1. Cs₂Ba₃(P₂O₇)₂ (space group P2₁2₁2₁): r2SCAN enthalpy of formation -2.85 eV atom⁻¹
2. orthorhombic CsPbBr₃ (space group Pnma): PBE enthalpy of formation -1.33 eV atom⁻¹
3. Mn₂Mo₃O₈ (space group P6₃mc): optB88-vdW enthalpy of formation -2.04 eV atom⁻¹
4. alpha-Na₂B₄O₇: rev-vdW-DF2 enthalpy of formation -2.46 eV atom⁻¹; vs measured: formation enthalpy -777.7 kcal/mol (298 K, crystalline)
5. AgCd2GaS4 (space group Pmn21): PBE+D3 enthalpy of formation -0.58 eV atom⁻¹
6. huntite-type GdFe₃(BO₃)₄: PBEsol enthalpy of formation -2.12 eV atom⁻¹
7. Cr₃B₄ (space group Immm): optB88-vdW enthalpy of formation -0.41 eV atom⁻¹; vs measured: formation enthalpy -281.2 kJ/mol (orthorhombic, 298 K)
8. alpha-Ta₂C (space group P3̄m1): r2SCAN-L enthalpy of formation -0.62 eV atom⁻¹; vs measured: formation enthalpy -47.2 kcal/mol, or -0.682 eV/atom (298 K)
9. BiTeI (space group P3m1): PBEsol enthalpy of formation -0.34 eV atom⁻¹; vs measured: formation enthalpy -0.2853 eV/atom (298 K, EMF data of Aliev and Babanly 2008)
10. rock-salt AgCl (space group Fm-3m): revPBE enthalpy of formation -0.40 eV atom⁻¹; vs measured: formation enthalpy -127 kJ/mol, or -0.6581 eV/atom (cubic, 298 K)
11. cubic BaF2 (space group Fm-3m): optB88-vdW enthalpy of formation -4.13 eV atom⁻¹; vs measured: formation enthalpy -287 kcal/mol (fluorite type, 298 K)
12. B2 ScAg (space group Pm-3m): SCAN enthalpy of formation -0.36 eV atom⁻¹; vs measured: formation enthalpy -52.5 kJ/mol
13. monazite LaPO₄: r2SCANh enthalpy of formation -3.34 eV atom⁻¹; vs measured: formation enthalpy -1994 kJ/mol (powder, 298 K, oxide melt solution calorimetry)
14. Cs2Hg6S7 (space group P42nm): PBE enthalpy of formation -0.42 eV atom⁻¹
15. hexagonal perovskite Ba₅Nb₄O₁₅: RPBE enthalpy of formation -2.75 eV atom⁻¹
16. Cs₂W₃O₉(TeO₃) (space group P6₃): BLYP enthalpy of formation -2.15 eV atom⁻¹
17. spinel CdFe₂O₄: RPBE enthalpy of formation -1.04 eV atom⁻¹; vs measured: formation enthalpy -1065 kJ/mol (298 K)
18. eta-Ti₄Ni₂O: LAK enthalpy of formation -1.09 eV atom⁻¹
19. LaPt (space group Cmcm): vdW-DF-cx enthalpy of formation -1.15 eV atom⁻¹; vs measured: formation enthalpy -199 kJ/mol (298 K, high temperature calorimetry)
20. Rb5Li6B11O22 (space group C2): r2SCAN0 enthalpy of formation -2.55 eV atom⁻¹
21. beta-Bi₂Mo₂O₉: revPBE enthalpy of formation -1.62 eV atom⁻¹
22. B1 SrS: PBEsol enthalpy of formation -2.19 eV atom⁻¹; vs measured: formation enthalpy -473 kJ/mol (298 K)
23. CsYZnSe₃ (space group Cmcm): r2SCAN enthalpy of formation -1.67 eV atom⁻¹
24. Ti2SnC MAX phase (space group P63/mmc): revPBE enthalpy of formation -0.70 eV atom⁻¹
25. Rh2FeSn (space group I4/mmm): LDA enthalpy of formation -0.20 eV atom⁻¹
26. Ti3GeC2 (space group P63/mmc): RPBE enthalpy of formation -0.81 eV atom⁻¹
27. theta-Fe₃C: PET-OMat (a learned potential that was trained on PBE), at its own relaxed structure and not DFT's enthalpy of formation 0.05 eV atom⁻¹; vs measured: formation enthalpy 5.9 kcal/mol (cohenite)
28. bixbyite Gd₂O₃: HSEsol enthalpy of formation -3.65 eV atom⁻¹; vs measured: formation enthalpy -1819.6 kJ/mol (298.15 K)
29. CuAu-type NbIr: optB86b-vdW enthalpy of formation -0.54 eV atom⁻¹
30. CoPS₃ (space group C2/m): LAK enthalpy of formation -0.42 eV atom⁻¹
31. K₃Nb₂AsSe₁₁ (space group Cc): PBE+D3 enthalpy of formation -0.71 eV atom⁻¹
32. CsCeCdSe3 (space group Cmcm): r2SCANh enthalpy of formation -1.72 eV atom⁻¹